DFT results

1. Be2SiS2Br4 in Ibam, (110) surface: r2SCAN surface energy 0.03 J/m²
2. InGeF$_{7}$ in P$\bar{1}$: r2SCAN elastic shear modulus 39 GPa, Young's modulus 94 GPa
3. Cs$_{10}$As$_{2}$S$_{3}$ in P4/mmm: HSE06+D3 cell volume per atom 40.2 A^3/atom
4. Ga$_{2}$CdSe$_{4}$ in Pc: r2SCAN+rVV10 net magnetic moment μ 0.00 μB/atom
5. NaSr$_{2}$S$_{2}$O$_{9}$H in P3$_{1}$: PBEsol computed minimum direct band gap 4.39 eV
6. Ge$_{6}$SiTe$_{7}$ in R$\bar{3}$, (0001) face: r2SCAN+rVV10 surface energy 0.15 J/m²
7. Al$_{4}$GaNa$_{8}$HSi$_{6}$BO$_{26}$F in P1, (101) face: r2SCAN surface energy 1.04 J/m²
8. Al$_{5}$Si$_{4}$C$_{4}$N$_{5}$ in Cmc2$_{1}$, (010) face: HSE06, as a correction to r2SCAN+rVV10 (remark: from the mean of two faces 1.6 eV apart; about 0.7 eV less on a face of like energy) ionisation potential at the HSE06 level 5.48 eV, HSE06 electron affinity 1.91 eV
9. Bi$_{4}$Sb$_{3}$Te in Pm: RPBE (remark: on (100)) areal double-layer capacitance C$_{dl}$ from DFT-RPBE 17.2 μF/cm², zero-charge potential calculated with the RPBE functional -0.85 V
10. BiKO$_{2}$ in C2/c: BEEF-vdW, with faces that a learned potential relaxed and DFT didn't E$_{form}$ of a 5 nm particle from MLFF-relaxed slabs not re-relaxed in DFT -1.350 eV atom⁻¹
11. CuNa$_{2}$Rb$_{3}$Sb$_{2}$ in R$\bar{3}$m, (10$\bar{1}$1) face: HSE06, as a correction to r2SCAN+rVV10 ionization energy of the lowest-energy surface (HSE06) 1.90 eV, HSE06 electron affinity 0.44 eV
12. AlLaCaO$_{4}$ in Pnma: an estimate of Ce³⁺'s light (r2SCAN+U ΔSCF and a learned potential's force constants) estimated Ce³⁺ Stokes shift 0.46 eV, est. emission FWHM per band (Ce³⁺ doublet, 300 K) 292 meV
13. SnZr$_{8}$ in I4/mmm: r2SCAN net magnetic moment μ 0.00 μB/atom
14. GaFe$_{2}$MnO$_{6}$ in P$\bar{1}$: r2SCAN+U elastic shear modulus 86 GPa, Young's modulus 228 GPa
15. Li$_{2}$B$_{3}$C$_{2}$N in Cmcm, (001) face: r2SCAN (remark: may be polar) surface energy 1.56 J/m²
16. MgGa2Se4 in Pnnm: r2SCAN+rVV10 cell volume per atom 25.1 A^3/atom
17. CrFe$_{8}$Ba$_{7}$As$_{16}$O$_{44}$ in Pm: r2SCAN+U (remark: the magnetic order is undecided) net magnetic moment μ 0.05 μB/atom
18. Cs$_{2}$Ge$_{2}$O$_{3}$ in I2$_{1}$3: HSE06 formation energy per atom -1.42 eV atom⁻¹
19. Os$_{4}$Ti$_{3}$Si in Im$\bar{3}$m: r2SCAN elastic shear modulus 156 GPa, Young's modulus 394 GPa
20. Ti7W2C6Sb2 in C2/m: PBEsol formation energy per atom -0.67 eV atom⁻¹
21. Be2InPN4 in I-42m: r2SCAN+rVV10 cell volume per atom 9.3 A^3/atom
22. PtPd$_{3}$B$_{2}$ in Pm: r2SCAN elastic shear modulus 46 GPa, Young's modulus 128 GPa
23. Au$_{13}$Cu$_{2}$ in P$\bar{1}$, neutral vacancy on the copper sublattice: r2SCAN M$_{tot}$(with vacancy) − M$_{tot}$(pristine) 0.00 Bohr magnetons
24. LaF3 in Pnma, (101) surface: r2SCAN E$_{vac}$ − E$_{VBM}$ 8.88 eV; vs experiment: LaF3 (P-3c1): ionisation energy 11.7 eV (film, ultraviolet photoemission threshold)